| Compound | Symmetry | System | experiment | Functional | Result |
|---|---|---|---|---|---|
| In3 Ni2 Sc3 | P-62m, No. 189 | - | - | r2SCAN | total magnetic moment per atom 0.00 μB/atom |
| (112) Ga2 P1 Sb1 surface | P-4m2, No. 115 | - | - | r2SCAN | E_vac − E_VBM 4.95 eV |
| (100) Mg1 Sr1 surface | Pm-3m, No. 221 | - | - | r2SCAN+rVV10 | surface formation energy 0.69 J/m² |
| cubic potassium niobate | - | - | KNbO3 (orthorhombic perovskite, Amm2): formation enthalpy = -1336 kJ/mol (powder, 298 K, oxide melt solution calorimetry with thermochemical cycle) | r2SCANh | heat of formation -2.77 eV/atom |
| wolframite InTaO4 | P2/c | interstitial Ni | - | r2SCAN, against HSE06's band edges | donor level below the CBM 1.05 eV; deepest defect level measured from the nearest band edge 1.41 eV; acceptor level above the VBM 4.89 eV |
| Ir1 Li1 Sn4 | I4/mcm, No. 140 | - | volume = 20.21 Å³/atom (diffraction) | r2SCAN+rVV10 | atomic volume 20.5 Å³/atom |
| (10-17) Br6 Li2 Re1 surface | R-3, No. 148 | - | - | r2SCAN+rVV10 | surface formation energy 0.18 J/m² |
| AgPSe | Pnma | - | - | r2SCAN | mass per unit volume 5.29 g cm⁻³; formation energy ΔE_cp relative to the most competing phases 62 meV atom⁻¹; cohesive energy (E_coh) 3.01 eV/atom; total density of states (TDOS) at E_F 0.14 per eV per atom |
| YRu2B2 | Fddd | - | - | r2SCAN | elastic shear modulus 59 GPa; E-modulus 162 GPa |
| Ga1 Hf1 Ir1 | P-62m, No. 189 | - | - | PBEsol | heat of formation -0.85 eV/atom |
| As2 Ca2 Cd1 | Cm, No. 8 | - | - | r2SCAN | elastic shear modulus 33 GPa; E-modulus 81 GPa |
| Hf2 Te1 | P6_3/mmc, No. 194 | - | - | r2SCAN | mass per unit volume 11.41 g cm⁻³; formation energy ΔE_cp relative to the most competing phases 85 meV atom⁻¹; cohesive energy (E_coh) 5.49 eV/atom; total density of states (TDOS) at E_F 0.35 per eV per atom |
| Al1 Cd1 Sb1 Te1 | R3m, No. 160 | - | - | HSE06 | computed VBM–CBM gap 1.66 eV |
| Ca7 Ge1 O32 Sr24 | R3m, No. 160 | - | - | r2SCAN | heat of formation -2.94 eV/atom |
| Ge1 Mn1 Rh1 | Ima2, No. 46 | - | - | r2SCAN | Fermi velocity (RMS average) 3.16 10⁵ m/s; Drude plasma frequency for E ∥ a 3.22 eV; ħω_p,b 2.09 eV; plasma frequency along the c axis 2.30 eV |
| Ge1 Sb2 Se4 | R-3m, No. 166 | - | - | r2SCAN+rVV10 | heat of formation -0.24 eV/atom |
| Ge1 Mg2 Pt1 | P6_3/mmc, No. 194 | - | - | r2SCAN | total magnetic moment per atom 0.00 μB/atom |
| In1 Sc1 Se2 | R-3m, No. 166 | - | - | r2SCAN+rVV10 | mass per unit volume 5.26 g cm⁻³; formation energy ΔE_cp relative to the most competing phases 35 meV atom⁻¹; cohesive energy (E_coh) 4.42 eV/atom |
| K2PbO2 (potassium plumbite) | P-1, No. 2 | - | - | r2SCAN+rVV10 | mass per unit volume 4.84 g cm⁻³; formation energy ΔE_cp relative to the most competing phases -8 meV atom⁻¹; cohesive energy (E_coh) 3.56 eV/atom |
| Mn8 O48 Te8 V1 Y7 | P-1, No. 2 | - | - | r2SCAN+U | elastic shear modulus 69 GPa; E-modulus 180 GPa |
| Al8 As1 In3 Sb12 | P1, No. 1 | - | - | HSEsol | atomic volume 30.2 Å³/atom |
| ZnRh2O4 | Fd-3m | - | - | r2SCAN+U, scaled to measurement | photoluminescence (PL) emission energy of divalent manganese from r2SCAN with a Hubbard U correction 2.16 eV |
| La1 O4 Sr1 | Amm2, No. 38 | - | - | r2SCAN+rVV10 | elastic shear modulus 31 GPa; E-modulus 77 GPa |
| Y2Ti2O5S2 (YTOS) | I4/mmm, No. 139 | - | - | r2SCAN | heat of formation -3.20 eV/atom |